DFT results

crystal	space group	system	theory	remark	calculated energy gap [eV]	measured
montroydite (mercuric oxide)	-	-	PBE0	-	3.0	band gap = 1.9 eV (powder)
SnSiO4	P-3m1	-	optB88-vdW	-	1.0	-
HfSSe	P-3m1, No. 164	-	r²SCAN+rVV10	-	0.5	-
In6SSe4Te	-	2D slab	DFT-HSE06	doubtful: a label or description may not fit the structure that was computed	1.8	-
CuAu-ordered GaInP2	P-4m2, No. 115	-	PBE+D3(BJ)	-	1.0	Ga0.5In0.5P (alloy, F-43m): band gap = 1.98 eV
cubic cobalt monogermanide	-	under an applied pressure of 15 GPa	DFT (LDA)	-	0.0	CoGe (P213) at ambient pressure: band gap = 0 eV (metallic, no gap)
GaLa2O6Sc	Fm-3m, No. 225	under an applied pressure of 15 GPa	DFT-PBEsol	-	3.0	-
anatase-type ZrO2	I41/amd	-	HSE06@PBE	-	5.9	ZrO2 (phase not stated): band gap = 5.8 eV
Cs2Cu3F12Zr	R-3m, No. 166	-	DFT (LDA)	-	0.0	-
RuSiZr	P-62m, No. 189	[1-100], [11-20] shear strain component = +4.5%	DFT-PBEsol	-	0.0	unstrained RuSiZr (Fe2P type, P-62m): band gap = 0 eV (a metal, no gap)
chalcopyrite copper aluminum diselenide	-	under biaxial strain of +3% in the (001) plane	PBE+D3	-	0.8	unstrained CuAlSe2 (I-42d): band gap = 2.6 eV
FeNi	C2/m, No. 12	under biaxial strain of +0.75% in the (100) plane	DFT-PBEsol	-	0.0	-
PbSnSSe	Pmm2	-2.25% biaxial strain in the (001) plane	DFT (LDA)	-	0.0	-
PtS4Sn	P2/m, No. 10	under biaxial strain of +0.5% in the (100) plane	GW (G0W0@PBE)	-	1.3	-
HfS2Se2Ti	-	2D slab, biaxially strained in plane by -1.6%	DFT-r2SCAN	-	0.2	-
HfO6Pb2Zr	P4/mmm, No. 123	fixed Ba2HfZrO6 cell	DFT-HSE06	-	3.5	-